We ran SevenNet-0 (machine-learned potential) on hexagonal Pd2Si and found that its cell volume per atom is 14.6 Å3/atom. Experiment gives it a volume of 13.94 Å³/atom (diffraction).

We ran rVV10 on S (space group No. 154) (remark: doubtful: it relaxed to a cell whose proportions differ from the given one's by over 8%) and found that its computed band gap is 1.77 eV. Measurements on S (orthorhombic, Fddd) find a band gap of 2.6 eV.

When CrSe2 (space group Pa-3) is calculated with DFT (LDA), the DOS near EF (about ±0.4 eV) is 0.548 states/eV per atom, the spin polarization P close to the Fermi level is -13.26 % and the highest spin magnetic moment among all atomic sites is 2.414 μB.

We ran DFT-r2SCAN on BaPt2Zn2 (space group No. 139) (under 3 GPa) (remark: without LO-TO splitting) and found that its highest optical phonon frequency at Γ is 179 cm⁻¹.

We ran DFT (LDA) on MgRhCu2 (space group I4/mmm) and found that its cell volume per atom is 12.8 Å3/atom.

When HgN2 (space group C2/m) is calculated with MGGAC, the directionally averaged hole effective mass (harmonic mean) is 0.377 m_0.

We ran DFT (LDA) on In2Sb (space group No. 194) (remark: doubtful) and found that its DOS near EF (about ±0.2 eV) is 0.374 states/eV per atom.

When CN2OS2 (space group No. 19) is calculated with rVV10, the cell volume per atom is 17.2 Å3/atom.